Simulation summary

formula	space group	case	theory	remark	result	lab value
Li2NbSe2	P-4m2	P-4m2 order with 100% unlike pairs	MS2	-	mean density of states in a window of roughly ±0.4 eV centred on E_F 0.762 states/eV per atom	-
Ga2Al2AsP3	Fmm2	-	PBE+D4	-	conduction-band effective mass 0.34 m_0	-
ordered Hf₀.₂₅Zr₀.₂₅Ti₀.₅O₂	Pm	-	DFT-PBEsol	-	formation enthalpy -3.24 eV/atom	-
ordered Mo₀.₅W₀.₅S₂	C2/m	+0.5% biaxial strain in the (100) plane	GFN1-xTB (tight binding)	doubtful	conduction-band effective mass 0.87 m_0	-
Sc2InAlN4	P2/m	-	DFT (LDA)	-	Voigt–Reuss–Hill shear modulus 136.8 GPa; Young's modulus E in the Hill approximation 341.0 GPa; isotropic Poisson ratio (VRH) 0.247; polycrystalline longitudinal elastic wave velocity v_l 8.509 km s⁻¹; aggregate shear-wave velocity V_S 4.934 km s⁻¹	-
TaVCo₄	F4̄3m	-3.6% uniaxial strain along [001], other dimensions held	DFT (LDA)	doubtful	magnetization M 0.00 Bohr magnetons per atom	-
antiperovskite Sc₃InN	-	-4.5% biaxial strain in the (001) plane	DFT-PBEsol	-	mean density of states in a window of roughly ±0.2 eV centred on E_F 0.432 states/eV per atom; strain energy 66.04 meV atom⁻¹; mean in-plane stress (negative in compression) -14.98 GPa	-
ordered Si₀.₅Ge₀.₅	P3m1	-	DFT-HSE06	-	computed direct band gap 0.972 eV	-
NiFe	R3̄m	-	DFT-r2SCAN	-	magnetization M 1.73 Bohr magnetons per atom	NiFe (alloy, Fm-3m): saturation moment per atom = 1.64 μB (magnetic induction)
Sn₂PtS₆	P3̄m1	-	PBE+D3(BJ)	-	formation enthalpy -0.51 eV/atom	-
SnSi2CGe2	I-4m2	-	DFT-PBEsol	-	cell parameter a 3.682 Å; c lattice constant 16.74 Å; mass density 4.863 g/cm³; mean nearest-neighbour distance 2.243 Å; shortest C nearest-neighbour distance 2.063 Å; maximum distance from C to its first-shell neighbors 2.063 Å	-
ordered Sr₀.₅Ca₀.₅Pt₃O₄	Pm3̄	-	MACE-MPA-0 (machine-learned potential)	-	formation enthalpy -1.18 eV/atom	-
ordered Ge₂.₅Si₀.₅N₄	I4̄	-	DFT-r2SCAN	-	frequency of the lowest Γ-point optical mode (negative values denote imaginary frequencies) 162.8 cm-1; ⟨ε_∞⟩ 5.127; isotropically averaged refractive index n(λ → ∞) 2.264; refractive index difference n_e − n_o -0.004	-
ScGeGaTe₄	-	2D form	DFT-PBEsol	-	mean nearest-neighbour distance 2.776 Å; thickness between the outermost atoms 10.85 Å; cell parameter a 3.967 Å; avg. NN distance at the Ga site (6 neighbors) 2.799 Å	-
In₂AlP₂As	P3m1	-	MACE-MPA-0 (machine-learned potential)	-	Voigt–Reuss–Hill shear modulus 29.14 GPa; Young's modulus E in the Hill approximation 77.05 GPa; elastic stiffness coefficient c11 121.0 GPa; elastic stiffness coefficient c12 53.60 GPa; elastic stiffness coefficient c13 42.68 GPa; elastic stiffness coefficient c33 129.4 GPa	-
In₃Sb	Pm3̄m	-	DFT (LDA)	-	cell parameter a 4.651 Å; mass density 7.697 g/cm³; mean nearest-neighbour distance 3.288 Å	-
K₄ZnP₂	R3̄m	+4.5% biaxial strain in the (0001) plane, other dimensions held	DFT-PBEsol	-	computed bandgap energy 0.79 eV	-
ScHf₂Nb	Pmm2	-3% biaxial strain in the (001) plane	DFT-PBEsol	-	cell parameter a 2.987 Å; b-axis lattice constant 4.780 Å; c lattice constant 5.642 Å; mass density 10.20 g/cm³; mean nearest-neighbour distance 2.923 Å; shortest Nb nearest-neighbour distance 2.889 Å	-
MnP-type platinum monosilicide	-	-	DFT-PBE	-	formation enthalpy -0.66 eV/atom	formation enthalpy = -120 kJ/mol (298.15 K)
europium hexaboride	Pm3̄m	-	revPBE+U	doubtful	mean density of states in a window of roughly ±0.2 eV centred on E_F 0.042 states/eV per atom; near-E_F spin polarization 55.06 %	-
Pt₇FeNi₈	Fmmm	-	MACE-MPA-0 (machine-learned potential)	-	frequency of the lowest Γ-point optical mode (negative values denote imaginary frequencies) 60.53 cm-1	-
ZrSi₅N₈	I4̄	-	PET-OMAD-S (machine-learned potential)	-	cell volume per atom 10.6 Å³ per atom	-
SnSi3O8	C2/m	-	DFT-HSE06	-	computed bandgap energy 5.31 eV	-
WIr₃O₈	Cmmm	-	DFT-r2SCAN	doubtful: it includes the strain energy of another functional's geometry	formation enthalpy -1.25 eV/atom	-